Simulation summary

HISS run on In3Al2P5 (space group I-4m2), -1% biaxial strain in the (001) plane finished: calculated minimum direct band gap = 2.395 eV; vs experiment: In3Al2P5 (alloy, P63mc): band gap = 2.23 eV (nanostructure, 300 K, photoluminescence)
PBEsol run on B2O6SnTi (space group #148), +0.8% biaxial strain parallel to (11-20) finished: calculated minimum direct band gap = 2.067 eV
PBE0 run on Ca2O5Zn3 (space group #160) finished: calculated minimum direct band gap = 3.596 eV
GW (G₀W₀@r2SCAN) run on Hf3PtS7Te (space group #160) finished: calculated minimum direct band gap = 1.488 eV
r2SCAN0 run on HfO2 (space group Pca21), -3% uniaxial strain along [001] finished: calculated minimum direct band gap = 7.446 eV; vs experiment: unstrained HfO2 (monoclinic, P21/c): smallest direct gap = 5.61 eV (powder, 300 K, diffuse reflectance)
HSE06 run on zincblende zinc(II) oxide, +2.4% strain applied along the [001] axis finished: calculated minimum direct band gap = 2.340 eV, E_strained − E_unstrained = 1.442 meV/atom, longitudinal stress in uniaxial tension (+) or compression (−) = 1.693 GPa; vs experiment: unstrained ZnO (zinc blende, F-43m): band gap = 3.27 eV
HSE06 run on CuLa2LiO2S2 (space group #115) finished: calculated minimum direct band gap = 3.339 eV
DD-r2SCANH run on CuNa5O2Te (space group #123) finished: calculated minimum direct band gap = 3.602 eV
r2SCAN run on Mg3O4Zn (space group #221), +2% biaxial strain parallel to (001) finished: calculated minimum direct band gap = 4.041 eV
HSE06 run on Pb4S4SeSn (space group #166) finished: calculated minimum direct band gap = 0.579 eV
PBE0-1/3 run on hcp Ar (space group P63/mmc), at 8 GPa finished: calculated minimum direct band gap = 12.83 eV; vs experiment: Ar (Fm-3m) at ambient pressure: band gap = 14.2 eV (exciton series limit in absorption and reflection)
HSE06+D3(BJ) run on beta-hafnium nitride bromide finished: calculated minimum direct band gap = 3.508 eV
DD-RSH-CAM run on Cs4AuHCl2 (space group P2/m) finished: calculated minimum direct band gap = 4.954 eV
r2SCAN0 run on AgNaSe4Y2 (space group #10), -3% strain applied along the [010] axis finished: calculated minimum direct band gap = 3.595 eV, E_strained − E_unstrained = 6.638 meV/atom, longitudinal stress in uniaxial tension (+) or compression (−) = -2.815 GPa
LDA run on Br5ClCs2Li4 (space group #121) finished: calculated minimum direct band gap = 4.845 eV
HSE06 run on zinc-blende MgSe (space group F-43m), +1.2% biaxial strain in the (111) plane finished: calculated minimum direct band gap = 3.469 eV; vs experiment: unstrained MgSe (zinc blende, F-43m): band gap = 4.05 eV (300 K)
rVV10 run on Al3InSe4 (space group #186), pressurized to 3 GPa finished: calculated minimum direct band gap = 1.230 eV
HSE12+SOC run on Ba2ZnGe (space group Fm-3m), on the lattice of Ba2ZnSn (remark: doubtful) finished: calculated minimum direct band gap = 0.487 eV
r2SCAN run on BrCa2Sb (space group #123) finished: calculated minimum direct band gap = 0.319 eV
B3LYP run on CsK2Cu3As2 (space group R-3m), at 4 GPa finished: calculated minimum direct band gap = 2.381 eV
B3PW91 run on KScSe2 (space group #166) finished: calculated minimum direct band gap = 3.431 eV
M05-2X run on CdMgSSe (space group #156), +3% equibiaxial strain in (0001), other strain components zero finished: calculated minimum direct band gap = 4.389 eV
HSE06 run on CdMg2Se4Zn (space group #82) finished: calculated minimum direct band gap = 2.735 eV
DD-r2SCANH run on Lu2YAlO6 (space group R-3) finished: calculated minimum direct band gap = 6.647 eV